Calculated properties

When orthorhombic Al3P2N in Cmc21 is calculated with PET-OMat-S (machine-learned potential), the directionally averaged lattice thermal conductivity κL at 300 K is 50.55 W m⁻¹ K⁻¹ and the average κL at 300 K (isotopically pure) is 50.55 W m⁻¹ K⁻¹. Experiment gives unstrained LiF (Fm-3m) a thermal conductivity of 14.2 W/(m K) (295 K, experimental value quoted from Sirdeshmukh's Alkali Halides handbook), a thermal conductivity of 14.09 W/(m K) (300 K) and a thermal conductivity of 10 W/(m K) (single crystal, 273 K). When rocksalt LiF (-1% biaxial strain in the (111) plane) is calculated with PET-MAD-S 1.6 (machine-learned potential), the directionally averaged lattice thermal conductivity κL at 300 K is 16.40 W m⁻¹ K⁻¹, the phonon thermal conductivity κph in the plane normal to c at 300 K is 16.15 W m⁻¹ K⁻¹, the c-axis lattice thermal conductivity at 300 K is 16.91 W m⁻¹ K⁻¹ and the average κL at 300 K (isotopically pure) is 16.53 W m⁻¹ K⁻¹. As measured, Si3N4 (P63/m) has a thermal conductivity of 30 W/(m K) (ceramic, hot-pressed, average of commercial grades), a thermal conductivity of 69 W/(m K) (in the basal plane, 300 K) and a thermal conductivity of 180 W/(m K) (along c, 300 K). When beta-Si3N4 (started as P63/m) is calculated with PET-OMat-S (machine-learned potential), the directionally averaged lattice thermal conductivity κL at 300 K is 153.2 W m⁻¹ K⁻¹, the phonon thermal conductivity κph in the plane normal to c at 300 K is 107.0 W m⁻¹ K⁻¹, the c-axis lattice thermal conductivity at 300 K is 245.4 W m⁻¹ K⁻¹ and the average κL at 300 K (isotopically pure) is 160.0 W m⁻¹ K⁻¹. When NaCl-type CaTe (at 2 GPa) is calculated with PBEsol, the directionally averaged lattice thermal conductivity κL at 300 K is 15.21 W m⁻¹ K⁻¹ and the average κL at 300 K (isotopically pure) is 16.11 W m⁻¹ K⁻¹. We ran PET-OMat-S (machine-learned potential) on layered hexagonal MgMoN2 (at 16 GPa) and found that its directionally averaged lattice thermal conductivity κL at 300 K is 78.49 W m⁻¹ K⁻¹, its phonon thermal conductivity κph in the plane normal to c at 300 K is 96.64 W m⁻¹ K⁻¹, its c-axis lattice thermal conductivity at 300 K is 42.20 W m⁻¹ K⁻¹ and its average κL at 300 K (isotopically pure) is 102.7 W m⁻¹ K⁻¹. We ran PET-OMat-S (machine-learned potential) on rhombohedral KScO2 in R-3m and found that its directionally averaged lattice thermal conductivity κL at 300 K is 7.190 W m⁻¹ K⁻¹, its phonon thermal conductivity κph in the plane normal to c at 300 K is 8.175 W m⁻¹ K⁻¹, its c-axis lattice thermal conductivity at 300 K is 5.220 W m⁻¹ K⁻¹ and its average κL at 300 K (isotopically pure) is 7.235 W m⁻¹ K⁻¹. When rocksalt SrS in Fm-3m (+4.5% biaxial strain in the (111) plane) is calculated with PET-MAD-S 1.6+D3(BJ) (machine-learned potential), the directionally averaged lattice thermal conductivity κL at 300 K is 7.882 W m⁻¹ K⁻¹, the phonon thermal conductivity κph in the plane normal to c at 300 K is 7.915 W m⁻¹ K⁻¹, the c-axis lattice thermal conductivity at 300 K is 7.816 W m⁻¹ K⁻¹ and the average κL at 300 K (isotopically pure) is 7.924 W m⁻¹ K⁻¹. We ran PET-MAD-S 1.6 (machine-learned potential) on hexagonal La2O3 and found that its directionally averaged lattice thermal conductivity κL at 300 K is 3.299 W m⁻¹ K⁻¹, its phonon thermal conductivity κph in the plane normal to c at 300 K is 3.526 W m⁻¹ K⁻¹, its c-axis lattice thermal conductivity at 300 K is 2.847 W m⁻¹ K⁻¹ and its average κL at 300 K (isotopically pure) is 3.300 W m⁻¹ K⁻¹. When Be4Te3S in P-43m is calculated with PBEsol, the directionally averaged lattice thermal conductivity κL at 300 K is 36.17 W m⁻¹ K⁻¹ and the average κL at 300 K (isotopically pure) is 43.41 W m⁻¹ K⁻¹. Measurements on unstrained BaF2 (Fm-3m) find a thermal conductivity of 10.9 W/(m K) (single crystal, 305 K). When frankdicksonite (BaF2) (-1.5% uniaxial strain along [110]) is calculated with PET-OMAD-S (machine-learned potential), the directionally averaged lattice thermal conductivity κL at 300 K is 5.661 W m⁻¹ K⁻¹ and the average κL at 300 K (isotopically pure) is 5.673 W m⁻¹ K⁻¹. We ran PET-OMat-S (machine-learned potential) on rhombohedral ScGaN2 in R-3m and found that its directionally averaged lattice thermal conductivity κL at 300 K is 8.125 W m⁻¹ K⁻¹, its phonon thermal conductivity κph in the plane normal to c at 300 K is 8.519 W m⁻¹ K⁻¹, its c-axis lattice thermal conductivity at 300 K is 7.339 W m⁻¹ K⁻¹ and its average κL at 300 K (isotopically pure) is 8.155 W m⁻¹ K⁻¹. When ZnO (P63mc) is measured, the thermal conductivity is 54 W/(m K) (hexagonal, 300 K, mean over crystal axes), the thermal conductivity is 60 W/(m K) (wurtzite, in the basal plane) and the thermal conductivity is 54 W/(m K) (single crystal, along c, 300 K). When zincite (ZnO) is calculated with PET-MAD-S 1.6 (machine-learned potential), the directionally averaged lattice thermal conductivity κL at 300 K is 55.36 W m⁻¹ K⁻¹, the phonon thermal conductivity κph in the plane normal to c at 300 K is 50.80 W m⁻¹ K⁻¹, the c-axis lattice thermal conductivity at 300 K is 64.47 W m⁻¹ K⁻¹ and the average κL at 300 K (isotopically pure) is 62.18 W m⁻¹ K⁻¹. We ran PET-OMat-S (machine-learned potential) on wurtzite BeS in P63mc and found that its directionally averaged lattice thermal conductivity κL at 300 K is 121.1 W m⁻¹ K⁻¹, its phonon thermal conductivity κph in the plane normal to c at 300 K is 123.7 W m⁻¹ K⁻¹, its c-axis lattice thermal conductivity at 300 K is 116.0 W m⁻¹ K⁻¹ and its average κL at 300 K (isotopically pure) is 129.4 W m⁻¹ K⁻¹. We ran PET-OMAD-S (machine-learned potential) on Al3SbAs2 in I-4m2 (remark: doubtful) and found that its directionally averaged lattice thermal conductivity κL at 300 K is 31.59 W m⁻¹ K⁻¹, its phonon thermal conductivity κph in the plane normal to c at 300 K is 35.49 W m⁻¹ K⁻¹ and its average κL at 300 K (isotopically pure) is 31.94 W m⁻¹ K⁻¹. As measured, unstrained AlN (P63mc) has a thermal conductivity of 285 W/(m K) (295 K), a thermal conductivity of 285 W/(m K) (300 K) and a thermal conductivity of 170 W/(m K) (packaging material). When wurtzite AlN in P63mc (+1% uniaxial strain along [11-20]) is calculated with PET-OMAD-S (machine-learned potential), the directionally averaged lattice thermal conductivity κL at 300 K is 294.7 W m⁻¹ K⁻¹, the phonon thermal conductivity κph in the plane normal to c at 300 K is 304.0 W m⁻¹ K⁻¹, the c-axis lattice thermal conductivity at 300 K is 276.2 W m⁻¹ K⁻¹ and the average κL at 300 K (isotopically pure) is 295.1 W m⁻¹ K⁻¹. We ran PET-MAD-S 1.6 (machine-learned potential) on cubic Mg2GeO4 in Fd-3m (+2.25% biaxial strain in the (001) plane) and found that its directionally averaged lattice thermal conductivity κL at 300 K is 23.28 W m⁻¹ K⁻¹, its phonon thermal conductivity κph in the plane normal to c at 300 K is 22.72 W m⁻¹ K⁻¹, its c-axis lattice thermal conductivity at 300 K is 24.41 W m⁻¹ K⁻¹ and its average κL at 300 K (isotopically pure) is 24.07 W m⁻¹ K⁻¹. We ran PET-OMAD-S (machine-learned potential) on tetragonal BeZnS2 in P-4m2 (-1.2% uniaxial strain along [100]) and found that its directionally averaged lattice thermal conductivity κL at 300 K is 31.34 W m⁻¹ K⁻¹, its phonon thermal conductivity κph in the plane normal to c at 300 K is 35.72 W m⁻¹ K⁻¹, its c-axis lattice thermal conductivity at 300 K is 22.59 W m⁻¹ K⁻¹ and its average κL at 300 K (isotopically pure) is 35.00 W m⁻¹ K⁻¹. When half-Heusler LiZnP is calculated with PET-OMat-S (machine-learned potential), the directionally averaged lattice thermal conductivity κL at 300 K is 7.478 W m⁻¹ K⁻¹ and the average κL at 300 K (isotopically pure) is 7.662 W m⁻¹ K⁻¹. In the lab, GaAs (zincblende, F-43m) at ambient pressure shows a thermal conductivity of 0.45 W/(cm K), or 45 W/(m K). We ran PBEsol on zincblende GaAs in F-43m (at 1 GPa) and found that its directionally averaged lattice thermal conductivity κL at 300 K is 37.20 W m⁻¹ K⁻¹ and its average κL at 300 K (isotopically pure) is 38.04 W m⁻¹ K⁻¹. Experiment gives unstrained AlAs (F-43m) a thermal conductivity of 84 W/(m K) (bulk, approximate value) and a thermal conductivity of 0.8 W/(cm K) (300 K). Experiment gives unstrained AlAs (zincblende, F-43m) a thermal conductivity of 91 W/(m K) (298 K). We ran PET-OMAD-S (machine-learned potential) on zincblende AlAs in F-43m (-0.8% uniaxial strain along [001]) and found that its directionally averaged lattice thermal conductivity κL at 300 K is 63.92 W m⁻¹ K⁻¹, its phonon thermal conductivity κph in the plane normal to c at 300 K is 64.08 W m⁻¹ K⁻¹, its c-axis lattice thermal conductivity at 300 K is 63.61 W m⁻¹ K⁻¹ and its average κL at 300 K (isotopically pure) is 63.92 W m⁻¹ K⁻¹. In experiments on ZnSe (F-43m), the thermal conductivity is 0.19 W/(cm K) (300 K, lattice part) and the thermal conductivity is 19 W/(m K) (300 K). In experiments on ZnSe (cubic, F-43m), the thermal conductivity is 18 W/(m K) (single crystal). When wurtzite ZnSe is calculated with PET-MAD-S 1.6 (machine-learned potential), the directionally averaged lattice thermal conductivity κL at 300 K is 19.04 W m⁻¹ K⁻¹, the phonon thermal conductivity κph in the plane normal to c at 300 K is 18.80 W m⁻¹ K⁻¹, the c-axis lattice thermal conductivity at 300 K is 19.52 W m⁻¹ K⁻¹ and the average κL at 300 K (isotopically pure) is 20.25 W m⁻¹ K⁻¹. Experiment gives SnO2 (P42/mnm) at ambient pressure a thermal conductivity of 30.3 W/(m K) (ceramic, 311 K, 98% SnO2, bulk density 6.62 g/cm3). Experiment gives SnO2 (rutile, P42/mnm) at ambient pressure a thermal conductivity of 55 W/(m K) (in the basal plane). Experiment gives SnO2 (tetragonal, P42/mnm) at ambient pressure a thermal conductivity of 51.4 W/(m K) (single crystal, along c, 298 K, laser flash). When rutile SnO2 (at 4 GPa) is calculated with PET-MAD-S 1.6 (machine-learned potential), the directionally averaged lattice thermal conductivity κL at 300 K is 44.55 W m⁻¹ K⁻¹, the phonon thermal conductivity κph in the plane normal to c at 300 K is 37.57 W m⁻¹ K⁻¹, the c-axis lattice thermal conductivity at 300 K is 58.53 W m⁻¹ K⁻¹ and the average κL at 300 K (isotopically pure) is 47.29 W m⁻¹ K⁻¹. When B1 MgS (at 10 GPa) is calculated with PBEsol, the directionally averaged lattice thermal conductivity κL at 300 K is 42.60 W m⁻¹ K⁻¹ and the average κL at 300 K (isotopically pure) is 45.63 W m⁻¹ K⁻¹. We ran PET-MAD-S 1.6 (machine-learned potential) on tetragonal MgZn2O3 in I-4m2 (+1% biaxial strain in the (100) plane) and found that its directionally averaged lattice thermal conductivity κL at 300 K is 35.41 W m⁻¹ K⁻¹, its phonon thermal conductivity κph in the plane normal to c at 300 K is 39.52 W m⁻¹ K⁻¹ and its average κL at 300 K (isotopically pure) is 38.25 W m⁻¹ K⁻¹. When rocksalt BaSe in Fm-3m (at 4 GPa) is calculated with PET-OMAD-S (machine-learned potential), the directionally averaged lattice thermal conductivity κL at 300 K is 10.89 W m⁻¹ K⁻¹ and the average κL at 300 K (isotopically pure) is 11.10 W m⁻¹ K⁻¹. In experiments on ZnTe (F-43m), the thermal conductivity is 0.18 W/(cm K) (300 K, lattice part). When cubic ZnTe in F-43m is calculated with PBEsol, the directionally averaged lattice thermal conductivity κL at 300 K is 22.16 W m⁻¹ K⁻¹ and the average κL at 300 K (isotopically pure) is 23.44 W m⁻¹ K⁻¹. We ran PET-OMat-S (machine-learned potential) on tetragonal GaBP2 in P-4m2 (at 4.5 GPa) and found that its directionally averaged lattice thermal conductivity κL at 300 K is 81.25 W m⁻¹ K⁻¹, its phonon thermal conductivity κph in the plane normal to c at 300 K is 89.42 W m⁻¹ K⁻¹, its c-axis lattice thermal conductivity at 300 K is 64.93 W m⁻¹ K⁻¹ and its average κL at 300 K (isotopically pure) is 89.59 W m⁻¹ K⁻¹. When antifluorite Li2O is calculated with PBEsol, the directionally averaged lattice thermal conductivity κL at 300 K is 21.22 W m⁻¹ K⁻¹ and the average κL at 300 K (isotopically pure) is 21.94 W m⁻¹ K⁻¹. When trigonal CaMg2As2 in P-3m1 is calculated with PET-OMAD-S (machine-learned potential), the directionally averaged lattice thermal conductivity κL at 300 K is 5.284 W m⁻¹ K⁻¹, the phonon thermal conductivity κph in the plane normal to c at 300 K is 5.548 W m⁻¹ K⁻¹, the c-axis lattice thermal conductivity at 300 K is 4.758 W m⁻¹ K⁻¹ and the average κL at 300 K (isotopically pure) is 5.335 W m⁻¹ K⁻¹. We ran PET-OMAD-S (machine-learned potential) on rutile ZnF2 (+2% biaxial strain in the (001) plane) and found that its directionally averaged lattice thermal conductivity κL at 300 K is 6.373 W m⁻¹ K⁻¹, its phonon thermal conductivity κph in the plane normal to c at 300 K is 5.426 W m⁻¹ K⁻¹, its c-axis lattice thermal conductivity at 300 K is 8.268 W m⁻¹ K⁻¹ and its average κL at 300 K (isotopically pure) is 6.432 W m⁻¹ K⁻¹. In experiments on BN (cubic, F-43m) at ambient pressure, the thermal conductivity is 6 W/(cm K), or 600 W/(m K) (polycrystal). When cubic BN (at 4 GPa) is calculated with PET-MAD-S 1.6 (machine-learned potential), the directionally averaged lattice thermal conductivity κL at 300 K is 907.1 W m⁻¹ K⁻¹ and the average κL at 300 K (isotopically pure) is 1765 W m⁻¹ K⁻¹. In the lab, CaMgC2O6 (R-3) at ambient pressure shows a thermal conductivity of 4.72 W/(m K) (polycrystal, 300 K, steady-state longitudinal heat flow). In the lab, CaMgC2O6 (dolomite, R-3) at ambient pressure shows a thermal conductivity of 4.7 W/(m K) (single crystal, in the basal plane, 298 K) and a thermal conductivity of 4.3 W/(m K) (single crystal, along c, 298 K). When dolomite CaMgC2O6 in R-3 (at 9 GPa) is calculated with PET-MAD-S 1.6 (machine-learned potential), the directionally averaged lattice thermal conductivity κL at 300 K is 7.659 W m⁻¹ K⁻¹, the phonon thermal conductivity κph in the plane normal to c at 300 K is 7.950 W m⁻¹ K⁻¹, the c-axis lattice thermal conductivity at 300 K is 7.078 W m⁻¹ K⁻¹ and the average κL at 300 K (isotopically pure) is 7.707 W m⁻¹ K⁻¹.